First-principles data

r2SCAN+SOC predicts that Hf2CrRh (space group P4/mmm) (on the lattice of Ti2CrRh) has a DOS near EF (about ±0.2 eV) of 0.703 states/eV per atom.
PET-MAD-S 1.6 (machine-learned potential) predicts that InSc2Al4N7 (space group R3m) (-2% biaxial strain in the (0001) plane) has a volume per atom of 11.9 A^3/atom.
M06-SX gives orthorhombic Hf2ZrGeSe8 (space group Cmmm, orthorhombic) a calculated bandgap of 0.00 eV.
HSE06 predicts that trigonal Ti2SiCrC4 (space group P3m1, trigonal) (remark: without LO-TO splitting) has a top zone-centre optical mode of 776 1/cm.
AM05 predicts that hexagonal Ni7Pb (space group P-6m2, hexagonal) has a DOS near EF (about ±0.2 eV) of 1.609 states/eV per atom, a spin polarisation in the vicinity of the Fermi level of -62.43 % and a highest spin magnetic moment among all atomic sites of 0.621 μ_B.
r2SCAN predicts that Sc3AlO6 (space group R3) has a volume per atom of 10.9 A^3/atom.
rVV10 gives orthorhombic Os2Fe4GaSn (space group Amm2, orthorhombic) (+2.4% biaxial strain in (010), no Poisson relaxation) a DOS near EF (about ±0.2 eV) of 0.950 states/eV per atom, a spin polarisation in the vicinity of the Fermi level of -6.50 % and a highest spin magnetic moment among all atomic sites of 2.306 μ_B.
optB86b-vdW gives tetragonal FeNiAl2 (space group P4/mmm, tetragonal) a formation energy per atom of -0.55 eV/atom. In experiments on AlFe0.5Ni0.5 (alloy, Pm-3m), the formation enthalpy is -89 kJ/mol, or -0.4612 eV/atom (high-temperature direct synthesis calorimetry).